Computed values

We ran SevenNet-0 (machine-learned potential) on NiSi (Pmmn) (remark: doubtful: it relaxed to a cell whose proportions differ from the given one's by over 8%) and found that its volume is 11.7 Å³/atom. In experiments on NiSi (Pnma), the volume is 12.10 Å³/atom (diffraction).